According to PET-OMat-S (machine-learned potential), collapsed tetragonal calcium iron arsenide (-0.8% equibiaxial strain in (110)) has a volume of 16 Å³/atom.
According to PBEsol, CoNi$_2$Si$_6$ (space group P-3m1) (-4.5% equibiaxial strain in (0001)) has a volume of 12 Å³/atom.
At the r²SCAN level, MgZn3O4 (space group I-42m) shows a volume of 12 Å³/atom.
At the PBEsol level, SnSi3C2Ge2 (space group P3m1) shows a volume of 16 Å³/atom.
At the PBEsol level, O$_5$TiW (space group I4mm) shows a volume of 17 Å³/atom.
According to PBE+D4, ordered In$_{0.5}$Ga$_{0.5}$N (space group P-4m2) (+0.5% equibiaxial strain in (001)) has a volume of 13 Å³/atom.
According to SevenNet-0 (machine-learned potential), BiVO4 (space group P-4m2) (remark: doubtful: it relaxed to a cell whose proportions differ from the given one's by over 8%) has a volume of 12 Å³/atom. When BiVO4 (Pbcn) is measured, the volume is 13.44 Å³/atom (diffraction).
At the EAM (force field) level, AuPb4 (space group Ccce) shows a volume of 30 Å³/atom.